DFT results

cadmium selenide, thin (110)-oriented layer, roughly 13 Å in thickness, outermost Se sites occupied by Te by DFT (LDA) => electron affinity 4.76 eV
rubidium graphite (P6/mmm) by DFT (LDA) (remark: without LO-TO splitting) => highest zone-center phonon frequency 1396 cm-1; vs experimental value: RbC8 (Fddd): highest zone-centre phonon 1490 cm⁻¹ (4 K, Raman)
hcp scandium by r2SCAN+rVV10 => theoretical band gap 0.00 eV; vs experimental value: band gap 0 eV (a metal, no gap)
Sn₄Si₇Ge (Cm) by PET-MAD-S 1.6 (machine-learned potential) => formation energy 0.13 eV/atom
MoSeS (C2/m), sheet, 2 layers by HSE06@PBE => theoretical band gap 1.76 eV; vs experimental value: MoSeS (Janus 1H monolayer, P3m1): optical gap 1.75 eV (monolayer, 77 K, photoluminescence)
VTiSi₂ (Cmmm), Y dopant on a vanadium site, substituted fraction x = 1/8 by DFT-r2SCAN => density of states within about 0.4 eV of the Fermi level 0.653 states/eV per atom
Al₂TeSe, neutral Te vacancy in a sheet, vs. pure elements, 36 atoms/cell by MACE-MPA-0+D3(BJ) (machine-learned potential) => formation energy 1.78 eV
TaWS₄ (Cm), 2D form, thickness 1 layer by optB88-vdW => formation energy -1.05 eV/atom
MnAsO₃ (R3m), (112̄0) facet, 8.2 Å thick by DFT-PBEsol => work function 5.26 eV
YMnAs2 (P4/nmm) by DFT-PBE => lattice constant a 3.860 Å, lattice constant c 9.969 Å, density 6.566 g/cm³, mean distance to the nearest neighbour 2.652 Å, shortest distance between two atoms 2.452 Å
Fe₂CoNi₃ (C2), (100) facet, 4.1 Å thick by DFT-PBE => net magnetic moment 1.60 μB/atom
CuPt-ordered GaAlAs₂, (112̄0) facet, 16.1 Å thick by HSE06@PBE => theoretical band gap 1.54 eV
MnHgSSe (P3m1), (112̄0) facet, 8.3 Å thick by DFT-PBEsol => ionization energy 4.90 eV
HfZrBr₇Cl (P1) by rVV10 (remark: doubtful) => mean electron effective mass 4.72 m_e
AlVC₂ (R3m) by DFT (LDA) => mean electron effective mass 0.67 m_e
Cs₃Mg₃Br₅Cl₄ (P1̄) by PBEsol+D3(BJ) => volume 27.8 Å³/atom
PtPdNi₂ (Pmmm), neutral Pt vacancy, vs. pure elements, 32 atoms/cell by SevenNet-0 (machine-learned potential) => formation energy 1.91 eV
rock-salt HfN (Fm-3m), (001) surface, 6.8 Å film by DFT-PBE => mean distance to the nearest neighbour 2.204 Å, distance between the film's outermost nuclei 4.724 Å, shortest distance between two atoms 2.134 Å
hcp Pd (P63/mmc), (0001) surface, 9.1 Å film by DFT-PBEsol => work function 5.39 eV; vs experimental value: Pd (Fm-3m): work function 5 eV (polycrystal, outgassed and annealed at high temperature in high vacuum)
Sc₃GaBAl₃N₈ (Pm) by mBJ => mean electron effective mass 0.37 m_e
Y₅Ru₂ (C2/c) by DFT-PBEsol => lattice constant a 15.57 Å, lattice constant b 6.277 Å, lattice constant c 7.188 Å, density 6.164 g/cm³, mean distance to the nearest neighbour 2.754 Å, β of the conventional cell 97.25 °
SnSSe (P3m1), sheet, 3 layers by PBE+D3(BJ) => theoretical smallest direct gap 1.159 eV
Li₂Zn₂PAs (R3m), neutral Li vacancy (10-fold site), +1.2% equibiaxial strain in (0001) ∥ cubic {111}, supercell size: 24 atoms by DFT-PBE => mean outward shift of the defect site's first shell of neighbours -0.051 Å, largest shift of a host atom 0.110 Å
potassium fluoride, thin (001)-oriented layer, slab thickness of about 14 Å by DFT-r2SCAN => ionization energy 6.34 eV
antifluorite magnesium stannide by SCAN => density of states within about 0.4 eV of the Fermi level 0.098 states/eV per atom
Ga2CS (R3m), (11-20) surface, 5.3 Å film by DFT-PBEsol => theoretical smallest direct gap 0.354 eV
antifluorite Mg2Ge (Fm-3m), (111) surface, 7.4 Å film by rSCAN => surface energy 0.63 J/m2
Cs₂H₄AsPO₈ (Pm) by DFT-PBE => mean electron effective mass 0.64 m_e
L10 MnGa, (110) facet, 7.5 Å thick by SevenNet-0 (machine-learned potential) => surface energy 1.33 J/m2
GeBiSb3Te7 (P3m1), neutral Sb interstitial, 36-atom cell by rev-vdW-DF2 (remark: doubtful) => net spin moment of the cell 0.008 μB, largest spin moment on one atom 0.000 μB
LiTi₂O₄ (I4₁/amd), neutral O vacancy, vs. pure elements, 28 atoms/cell by SevenNet-l3i5 (machine-learned potential) => formation energy 5.71 eV
In₂CO (R3m) by DFT-PBE => formation energy -0.06 eV/atom